Calculated properties

Co2Nb (space group Fd-3m, #227); GGA-PBEsol; electronic density of states near the Fermi level (within about 0.2 eV): 1.564 states/eV per atom; G_Hill: 130.4 GPa; Young's modulus (Voigt–Reuss–Hill average): 335.2 GPa; stiffness matrix element C11: 402.3 GPa; stiffness matrix element C12: 189.8 GPa; stiffness matrix element C44: 149.5 GPa [lab value: Young's modulus = 290 GPa (nanoindentation)]
Ti5CN4 (space group R-3m, #166), lattice fixed to that of Zr5CN4; GGA-PBE; electronic density of states near the Fermi level (within about 0.2 eV): 0.580 states/eV per atom
GaIn4N2As3 (space group R3m, #160); GGA-PBE; electronic density of states near the Fermi level (within about 0.2 eV): 0.125 states/eV per atom
Sn2Au3Sb2 (space group Cm, #8); AM05; electronic density of states near the Fermi level (within about 0.2 eV): 0.405 states/eV per atom
Li2Bi (space group Fd-3m), on the lattice of Au2Bi; GGA-PBE; electronic density of states near the Fermi level (within about 0.2 eV): 0.541 states/eV per atom
ordered Hf0.5Zr0.5N (space group P4/mmm, #123); GGA-PBE; electronic density of states near the Fermi level (within about 0.2 eV): 0.320 states/eV per atom; mean magnitude of the group velocity on the Fermi surface: 9.806 10⁵ m/s
Al4RhCo3 (space group Im-3m, #229), biaxial ε∥ = -0.75%, (110) plane; GGA-PBE; electronic density of states near the Fermi level (within about 0.2 eV): 0.403 states/eV per atom; strain energy per atom: 1.750 meV atom⁻¹; mean in-plane stress σ∥ (positive = tensile): -2.987 GPa
hexagonal Pt2Si, under uniaxial strain of +1.2% in the [0001] direction; GGA-PBE; electronic density of states near the Fermi level (within about 0.2 eV): 0.213 states/eV per atom; strain energy per atom: 0.547 meV atom⁻¹; uniaxial stress (+ tensile, − compressive): 1.188 GPa
B2 NiMn (space group Pm-3m); revPBE; electronic density of states near the Fermi level (within about 0.2 eV): 0.746 states/eV per atom; mean magnitude of the group velocity on the Fermi surface: 3.763 10⁵ m/s; spin polarisation in the vicinity of the Fermi level: -51.52 %; largest local magnetic moment (spin contribution): 3.603 μB
Ti3Se5Te (space group P3m1, #156), lattice fixed to that of Hf3Se5Te; PBE+D3(BJ) (remark: doubtful); electronic density of states near the Fermi level (within about 0.2 eV): 0.303 states/eV per atom
TaOTe (space group Pmn21, #31); GGA-PBEsol; electronic density of states near the Fermi level (within about 0.2 eV): 0.610 states/eV per atom
Nb, pressure: 8 GPa; GGA-PBE; electronic density of states near the Fermi level (within about 0.2 eV): 1.479 states/eV per atom; mean magnitude of the group velocity on the Fermi surface: 5.740 10⁵ m/s